Computed values

Cu$_{7}$V (Fm$\bar{3}$m, No. 225) / MACE-MPA-0 (machine-learned potential) / lowest optical phonon at the zone centre (negative if imaginary) 86.73 cm⁻¹
Cl (Cmce), at 3 GPa / vdW-DF-cx / computed band gap 1.7 eV
ordered CaMg$_{0.5}$Hg$_{0.5}$Bi$_{2}$ (I$\bar{4}$m2, No. 119) / DFT-HSE06 / computed band gap 0.0 eV
Cu2ZnSiS3Te (Amm2), Cm order with 42% unlike pairs / DFT-PBEsol / hole mass (harmonic mean over directions) 0.721 m_e / energy relative to the Cm order with 50% unlike pairs 9.981 meV/atom
GaAl$_{3}$BP$_{5}$ (Cm, No. 8) / DFT-HSE06 / computed band gap 1.7 eV
TiVWCo9 (R3m) / DFT-r2SCAN / volume 11 Å³ per atom
Pd$_{6}$In$_{2}$B (Fm$\bar{3}$m, No. 225) / DFT-PBEsol / Poisson's ratio (Hill average) 0.397 / longitudinal speed of sound in a polycrystal 4.554 km/s / transverse speed of sound in a polycrystal 1.885 km/s / elastic Debye temperature 258.5 K
L12 AlCu$_{3}$ (Pm$\bar{3}$m, No. 221) / rMS-RPBEl / density of states within about 0.4 eV of the Fermi level 0.298 states/eV per atom
SrNa$_{2}$Se$_{2}$ (P$\bar{3}$m1, No. 164), biaxially strained by +1% in the (11$\bar{2}$0) plane / DFT-r2SCAN / mean electron effective mass 0.25 electron masses
AlCr$_{2}$ZrC$_{2}$ (P6$_{3}$/mmc, No. 194) / DFT-PBEsol / volume 12 Å³ per atom
Mo3Fe (Pm-3n) / DFT (LDA) / net magnetic moment 0.0 μB per atom
TaPb$_{2}$O$_{4}$ (I4/mmm, No. 139) / DFT-PBEsol (remark: doubtful: the cell is unstable against strain in DFT) / elastic constant C11 286.9 GPa / elastic constant C12 84.29 GPa / elastic constant C13 89.90 GPa / elastic constant C33 180.3 GPa / elastic constant C44 -87.86 GPa
Pt$_{7}$Si (Fm$\bar{3}$m, No. 225) / DFT-r2SCAN / bulk modulus 262 GPa
PtPdSe$_{4}$ (Pca2$_{1}$, No. 29) / revTPSS (remark: doubtful: it includes the strain energy of another functional's geometry) / formation energy -0.2 eV per atom
Be$_{3}$Cd$_{2}$S$_{3}$Se$_{2}$ (Imm2, No. 44) / DFT-PBEsol / volume 19 Å³ per atom
NiAg2Cu4 (R3m), at 15 GPa / DFT-r2SCAN / density of states within about 0.2 eV of the Fermi level 0.371 states/eV per atom / spin polarisation near the Fermi level -21.17 % / largest spin moment on one atom 0.440 μB
Mo$_{5}$W$_{4}$Nb (P4/mmm, No. 123) / PET-MAD-S 1.6 (machine-learned potential) / volume 16 Å³ per atom
Pd$_{9}$Co$_{2}$Mn (P4/mmm, No. 123) / PET-OMat-S (machine-learned potential) / formation energy -0.1 eV per atom
rhombohedral BeHgZn₂Te₄ (beryllium mercury zinc telluride) (R3m) / BEEF-vdW / shear modulus (Hill average) 18.96 GPa / Young's modulus (Hill average) 49.11 GPa / elastic constant C11 65.73 GPa / elastic constant C12 25.57 GPa / elastic constant C13 23.93 GPa
Cr$_{5}$MgS$_{8}$ (F$\bar{4}$3m, No. 216) / PBEsol+SOC / net magnetic moment 1.1 μB per atom
wolframite nickel tungstate, at a pressure of 2 GPa / DFT-r2SCAN / net magnetic moment 0.3 μB per atom
InYCl$_{6}$ (C2/m, No. 12) / HSE06+D3(BJ) / onset of strong absorption (10 per μm) 5.493 eV / reflectance at 589 nm 8.074 % / refractive index at 589 nm 1.794 / extinction coefficient at 589 nm 0.000 / refractive index at 193 nm 2.166 / extinction coefficient at 193 nm 0.295
ordered Cs$_{0.5}$Rb$_{0.5}$CuF$_{3}$ (I422, No. 97) / DFT (LDA) (remark: doubtful: it relaxed to a cell whose proportions differ from the given one's by over 8%) / volume 13 Å³ per atom
ordered Ga$_{0.4}$Al$_{0.6}$N (C2/m, No. 12) / GW (G0W0 from PBE) / computed smallest direct gap 4.175 eV [measured: Ga0.4Al0.6N (alloy, wurtzite, P63mc): band gap 4.72 eV (film, 295 K, optical transmission)]
Co$_{6}$CrW (Pmm2, No. 25) / DFT-PBEsol (remark: doubtful) / formation energy -0.1 eV per atom
AlGaCo (P4$_{2}$/mmc, No. 131) / DFT-r2SCAN / formation energy -0.3 eV per atom
YLiO$_{2}$ (P4/nmm, No. 129) / DFT-HSE06 / computed band gap 3.0 eV
ordered In$_{0.5}$Ga$_{0.5}$P (P3m1, No. 156) / DFT-PBEsol / computed smallest direct gap 0.454 eV [measured: In0.5Ga0.5P (alloy, F-43m): band gap 1.85 eV (direct)]
InAu$_{2}$PdCo (P3m1, No. 156), -1% [0001] uniaxial strain / DFT-r2SCAN / mean transverse strain 0.351 %
PtRhV$_{2}$ (P4/mmm, No. 123) / SCAN / density of states within about 0.2 eV of the Fermi level 0.852 states/eV per atom / mean Fermi velocity 4.152 10⁵ m/s
Tl2Te (P-3m1) / DFT-PBEsol / volume 34 Å³ per atom [measured: Tl2Te (C2/c): volume 32.68 Å³/atom (293 K, diffraction)]
NiScO$_{3}$ (R3c, No. 161) / DFT (LDA) / density of states within about 0.2 eV of the Fermi level 0.471 states/eV per atom / spin polarisation near the Fermi level -11.51 % / largest spin moment on one atom 0.386 μB